Simulation summary

[PBE] Cu₂SiO₄ (I4₁/amd, no. 141), uniaxially strained by +1.5% along [001]: density of states N(E) averaged over approximately E_F ± 0.4 eV = 0.176 states/eV per atom, degree of spin polarisation around E_F = -7.10 %, max. atomic spin moment m_s = 0.602 Bohr magnetons
[PBE+D3(BJ)] NaSbSTe (Pmm2), at 4 GPa (remark: doubtful): density of states N(E) averaged over approximately E_F ± 0.4 eV = 0.235 states/eV per atom
[PBE] Nb₃AlC₂ (P6₃/mmc, no. 194): density of states N(E) averaged over approximately E_F ± 0.4 eV = 0.302 states/eV per atom
[r2SCAN] TiVW₂N₂ (C222, no. 21): density of states N(E) averaged over approximately E_F ± 0.4 eV = 0.406 states/eV per atom, energy relative to the ordered Imm2 structure = -3.286 meV/atom
[PBE] Ni2GeSi (P21/m), +1% biaxial strain in the (001) plane: density of states N(E) averaged over approximately E_F ± 0.4 eV = 0.280 states/eV per atom
[AM05] GeSi₉C₂ (Cm, no. 8), ε_biax = +1.5% in the (010) plane: density of states N(E) averaged over approximately E_F ± 0.4 eV = 0.128 states/eV per atom
[LDA] Sb (P4/mmm) (remark: doubtful): density of states N(E) averaged over approximately E_F ± 0.4 eV = 0.579 states/eV per atom
[PBEsol] CoNiSi4 (I41/amd): density of states N(E) averaged over approximately E_F ± 0.4 eV = 0.188 states/eV per atom
[r2SCAN] Mo₃IrO₈ (R3̄, no. 148): density of states N(E) averaged over approximately E_F ± 0.4 eV = 0.218 states/eV per atom, degree of spin polarisation around E_F = 85.22 %, max. atomic spin moment m_s = 1.081 Bohr magnetons
[LDA] W2MoReS8 (P-6m2), at 2 GPa: density of states N(E) averaged over approximately E_F ± 0.4 eV = 0.295 states/eV per atom
[LDA] ZrNb₄VN₆ (P3m1, no. 156), 12 GPa: density of states N(E) averaged over approximately E_F ± 0.4 eV = 0.513 states/eV per atom
[PBEsol] spinel nickel chromite (Fd3̄m, no. 227), uniaxially strained by -1.5% along [001]: density of states N(E) averaged over approximately E_F ± 0.4 eV = 0.514 states/eV per atom, degree of spin polarisation around E_F = 97.43 %, max. atomic spin moment m_s = 2.241 Bohr magnetons, E_strain = 0.575 meV/atom, uniaxial normal stress (compression negative) = -1.238 GPa [experiment: unstrained NiCr2O4 (Fddd): ordered moment = 1.83 μB (for Ni, 2 K, neutron powder diffraction)]
[PBE] ScNiP (Pnma, no. 62): density of states N(E) averaged over approximately E_F ± 0.4 eV = 0.277 states/eV per atom
[PBEsol] Co₂FeAl (Cmmm, no. 65): density of states N(E) averaged over approximately E_F ± 0.4 eV = 0.512 states/eV per atom, degree of spin polarisation around E_F = -7.18 %, max. atomic spin moment m_s = 2.744 Bohr magnetons, E_rel (reference: Cmmm ordering, 50% unlike pairs) = -3.080 meV/atom [experiment: CoFe0.5Al0.5 (Pm-3m): ordered moment = 2.68 μB (film, 10 nm, for Fe, 300 K, XMCD sum rules)]
[rSCAN] Cu6SbAsS8 (Pm), +2.4% biaxial strain in the (100) plane: density of states N(E) averaged over approximately E_F ± 0.4 eV = 0.305 states/eV per atom
[PBEsol] TiVO₄ (P4̄2₁m, no. 113), under biaxial strain of +3% in the (100) plane, other dimensions fixed: density of states N(E) averaged over approximately E_F ± 0.4 eV = 0.400 states/eV per atom, degree of spin polarisation around E_F = 89.14 %, max. atomic spin moment m_s = 0.962 Bohr magnetons, mean in-plane normal stress in the tension-positive convention = 13.12 GPa
[r2SCAN] iron monoantimonide (P6₃/mmc, no. 194), AFM stacking of FM (101̄0) layers: density of states N(E) averaged over approximately E_F ± 0.4 eV = 0.666 states/eV per atom, max. atomic spin moment m_s = 2.317 Bohr magnetons
[revPBE] Nb2ZrMoO8 (Pmm2): density of states N(E) averaged over approximately E_F ± 0.4 eV = 0.834 states/eV per atom
[PBEsol] Fe₂Co₃PtNi₆ (Pm, no. 6), ε_biax = +1% in the (010) plane: density of states N(E) averaged over approximately E_F ± 0.4 eV = 1.081 states/eV per atom, degree of spin polarisation around E_F = -52.10 %, max. atomic spin moment m_s = 2.746 Bohr magnetons, E_strain = 1.718 meV/atom, mean in-plane normal stress in the tension-positive convention = 2.402 GPa
[PBEsol] CsW₃Cl₉ (P3̄, no. 147), ε_biax = +1.6% in the (0001) plane (remark: doubtful: the average over energy may be far from the value at the Fermi level itself, and can even change the other way): density of states N(E) averaged over approximately E_F ± 0.4 eV = 0.412 states/eV per atom
[PBE] ZrV₃O₈ (C2/m, no. 12): density of states N(E) averaged over approximately E_F ± 0.4 eV = 0.520 states/eV per atom, degree of spin polarisation around E_F = 92.25 %, max. atomic spin moment m_s = 0.935 Bohr magnetons
[PBE] CaTiCo₁₀ (P6/mmm, no. 191), ε_biax = -4.5% in the (0001) plane (remark: doubtful): density of states N(E) averaged over approximately E_F ± 0.4 eV = 1.335 states/eV per atom, degree of spin polarisation around E_F = -62.11 %, max. atomic spin moment m_s = 1.517 Bohr magnetons, E_strain = 52.16 meV/atom, mean in-plane normal stress in the tension-positive convention = -15.52 GPa
[PBEsol] WMoN₂ (P6̄m2, no. 187), P6̄m2 ordered phase, 62% dissimilar pairs: density of states N(E) averaged over approximately E_F ± 0.4 eV = 0.543 states/eV per atom
[PBEsol] WSe3 (P6/mmm): density of states N(E) averaged over approximately E_F ± 0.4 eV = 0.712 states/eV per atom